Simulation summary

When ferrous dititanate [P-1] is calculated with DFT-PBEsol (remark: doubtful), the calculated largest energy gap near the Fermi level is 0.263 eV.

When a selenium-for-chlorine substitution (SeCl) in rubidium niobium chloride (RbNbCl6) [R-3m] (on 1 of 24 sublattice sites) is calculated with DD-r²SCANH, the calculated largest energy gap near the Fermi level is 3.328 eV, the calculated highest occupied to lowest unoccupied eigenvalue gap is 3.328 eV, the total magnetization of the cell is 1 μ_B and the largest atomic spin magnetic moment is 0.581 μ_B.

When an arsenic-for-oxygen substitution (AsO) (site 3 of 4) in strontium bismuth oxide (SrBi2O4) [C2/m] (on 1 of 16 sublattice sites) is calculated with DFT (LDA), the calculated largest energy gap near the Fermi level is 1.164 eV and the calculated highest occupied to lowest unoccupied eigenvalue gap is 0.086 eV.

We ran rVV10 on As2Cl2Hg3 [P-1] and found that its calculated largest energy gap near the Fermi level is 0.522 eV and its calculated highest occupied to lowest unoccupied eigenvalue gap is 0.522 eV.

When Y substituting for Lu in NaLuRuH6 [F-43m] (1 in 4) is calculated with DFT-HSE06, the calculated largest energy gap near the Fermi level is 4.036 eV and the calculated highest occupied to lowest unoccupied eigenvalue gap is 4.036 eV.

We ran HSE06+D3(BJ) on a neutral Li interstitial in V3O7 [Pmmn] (40-atom cell) and found that its calculated largest energy gap near the Fermi level is 0.939 eV, its calculated highest occupied to lowest unoccupied eigenvalue gap is 0.486 eV, its total magnetization of the cell is 5 μ_B and its largest atomic spin magnetic moment is 0.755 μ_B.

We ran DFT-r2SCAN on a strontium-for-tungsten substitution (SrW) (site 2 of 2) in monoclinic tungstia [P2_1/c] (on 1 of 8 sublattice sites) and found that its calculated largest energy gap near the Fermi level is 1.021 eV and its calculated highest occupied to lowest unoccupied eigenvalue gap is 1.021 eV. When undoped WO3 (P21/c) is measured, the band gap is 2.7 eV.

When a selenium-for-germanium substitution (SeGe) in antifluorite dimagnesium germanide (on 1 of 16 sublattice sites) is calculated with DFT-HSE06, the calculated largest energy gap near the Fermi level is 0.263 eV. Experimentally, undoped Mg2Ge (Fm-3m) has a band gap of 0.74 eV (extrapolated to 0 K).